Computed values

Task: estimate the r2SCAN result for cubic intermetallic NaLaSn6 (space group Fm-3m, no. 225).
Answer: average volume per atom 27 Å^3/atom

Q: What does r2SCAN give for tetragonal rubidium cobalt antimonide (RbCo2Sb2) (space group I4/mmm, no. 139)?
A: The elastic shear modulus is 18 GPa and the modulus of elasticity is 44 GPa.

Q: What does r2SCAN give for orthorhombic Ti3Ru2RhSiP2 (space group Amm2, no. 38) (spin-orbit: if heavy)?
A: The logarithmic average phonon frequency ω_log in r2SCAN, including any spin-orbit correction is 17.6 meV, the London magnetic penetration depth of the defect-free crystal (r2SCAN plus any SOC correction) is 107 nm, the r2SCAN superconducting coherence length in the clean limit, including any spin-orbit correction is 43 nm, the superconducting gap variation across the Fermi surface (r2SCAN, SOC-corrected where applicable) is 45 % and the λ_ep⟨(ħω)²⟩ in r²SCAN, including any correction for spin–orbit coupling is 320 meV².

Q: What does r2SCAN+rVV10 give for Bi2GeS4 (space group R-3m)?
A: The theoretical E_gap is 0.9 eV.

Task: estimate the PBEsol, from the optical spectrum result for Nb2Be17 (space group R-3m) (wavelength: 633, thickness: 10).
Answer: conduction-electron plasma energy 4.32 eV

Task: estimate the r2SCAN result for a (10-10)-oriented rhombohedral intermetallic DyNi3Al9 surface (space group R32, no. 155) (without spin polarization).
Answer: work function φ 4.4 eV

Task: estimate the HSE06+D3 result for AgAuInAlTe4 (space group I-4).
Answer: E_form -0.3 eV per atom

Task: estimate the r2SCAN result for Mg4HgS5 (space group R3m).
Answer: theoretical E_gap 1.7 eV

Task: estimate the r2SCAN result for monoclinic Na6Cu3ZrTi2O12 (space group C2/m, no. 12).
Answer: maximum atomic magnetic moment μ_max 0.65 μ_B, magnetization 0.00 T and FM stabilisation energy against the most favourable competing order -2 meV per magnetic atom

Task: estimate the HSE06+D3 result for triclinic (NO)(PF6) (space group P1, no. 1).
Answer: E_form -2.1 eV per atom

Q: What does a thermal average over PBEsol's bands (fitted to HSE06's, with spin-orbit coupling) give for aluminum antimonide (AlSb) (carriers: electrons)?
A: The electron conductivity effective mass (HSE06) is 0.349 m_0.

Task: estimate the HSE06 result for ZrTi3O8 (space group P2).
Answer: high-frequency relative permittivity 5.43, lowest optical phonon frequency at Γ 112 cm⁻¹ and wavenumber of the highest vibrational mode at the Brillouin zone center with TO–LO splitting 859 cm⁻¹

Q: What does DD-RSH-CAM give for cubic magnesium beryllium oxide (MgBe3O4) (space group P-43m, no. 215)?
A: The theoretical DD-RSH-CAM direct–fundamental gap difference E_g,dir − E_g is 0.00 eV.

Q: What does r2SCAN+rVV10 give for hexagonal intermetallic TaAu2 (space group P6/mmm, no. 191)?
A: The magnetization M is 0.0 μ_B/atom.

Task: estimate the r2SCAN+rVV10 result for monoclinic Bi2Ge3Te6 (space group Cm, no. 8).
Answer: theoretical E_gap 0.8 eV
When Bi2Ge3Te6 (R-3m) is measured, the band gap is 0.24 eV (0 K, intrinsic conductivity against temperature).

Task: estimate the r2SCAN+U result for monoclinic lanthanum cobalt niobium oxide (La3Co2NbO9) (space group P2_1/c, no. 14).
Answer: compression modulus 149 GPa

Task: estimate the r2SCAN+rVV10 result for rhombohedral BiSb2Te (space group R3m, no. 160).
Answer: magnetization M 0.0 μ_B/atom

Q: What does r2SCAN+rVV10 give for monoclinic SbAsTe3 (space group C2/m, no. 12)?
A: The theoretical E_gap is 0.3 eV.

Q: What does r2SCAN give for monoclinic iron palladium phosphide (FePdP6) (space group C2/m, no. 12)?
A: The average volume per atom is 15 Å^3/atom.

Task: estimate the r2SCAN result for magnesium oxide (MgO) (temperature: 300, grain: 2).
Answer: phonon thermal conductivity along the c axis at 300 K from r2SCAN Boltzmann transport calculations 58.12 W/mK
Experiment gives it a thermal conductivity of 34.3 W/(m K) (ceramic, 293 K, 3-7% porosity).

Q: What does r2SCAN+U give for monoclinic iron gallium rhodium oxide (FeGaRh2O6) (space group Pc, no. 7)?
A: The E_form is -1.4 eV per atom.

Task: estimate the linear response in PBEsol result for tetragonal zirconium niobium carbide (ZrNb2C3) (space group I4/mmm, no. 139).
Answer: electron-phonon coupling constant λ 0.73

Q: What does HSE06 give for BaSr2(AsO4)2 (space group R-3m)?
A: The theoretical E_gap is 6.1 eV.

Task: estimate the r2SCAN result for CdGeP2 chalcopyrite.
Answer: mass per unit volume 4.57 g cm⁻³, formation energy ΔE_cp relative to the most competing phases -18 meV per atom and cohesion energy 3.10 eV per atom
Measurements on CdGeP2 (I-42d) find a density of 4.62 g/cm³ (chalcopyrite, from lattice constants).

Task: estimate the r2SCAN+DMFT at 600 K with no U on the anions, paramagnetic result for trigonal strontium titanium tantalum oxide (Sr3Ti2TaO9) (space group P-3c1, no. 165) (double counting: following, bands: r2scan, kelvin: 600, wavelength: 5000).
Answer: energy of the lowest-lying plasmon mode within DMFT (polarisation-averaged or polarised along the best-conducting direction) 1.29 eV

Q: What does r2SCAN, intrinsic part, bands filled at 300 K give for rhombohedral copper palladium iridium telluride (Cu5PdIrTe7) (space group R3m, no. 160)?
A: The spin Hall conductivity σ_SH from the r2SCAN meta-GGA is 533 ħ/e S/cm and the collinear spin Hall conductivity from r2SCAN with spins parallel to the spin current is 159 ħ/e S/cm.

Task: estimate the r2SCAN+D4 result for monoclinic HgNO2 (space group P2_1/c, no. 14).
Answer: magnetization M 0.0 μ_B/atom

Task: estimate the r2SCAN+U result for monoclinic V2P2O7 (space group P2_1/c, no. 14).
Answer: average volume per atom 12 Å^3/atom

Task: estimate the r2SCAN result for monoclinic ScSbO4 (space group P2/c, no. 13).
Answer: phonon thermal conductivity κ_ph in the direction where it is highest, from the Boltzmann equation with r2SCAN at 300 K 18.07 W/mK and r2SCAN lattice thermal conductivity to linear CTE ratio κ_L/α at 300 K 3.55 MW/m

Task: estimate the r2SCAN result for rhombohedral intermetallic NiCu3Ga4Al4 (space group R-3m, no. 166).
Answer: a* − b* 29

Task: estimate the HSEsol result for monoclinic cadmium titanium tin oxide (Cd2TiSnO6) (space group P2_1/c, no. 14).
Answer: magnetization M 0.0 μ_B/atom

Q: What does r2SCAN+rVV10 give for rhombohedral Na3Te2Br (space group R-3c, no. 167)?
A: The elastic shear modulus is 8 GPa and the modulus of elasticity is 23 GPa.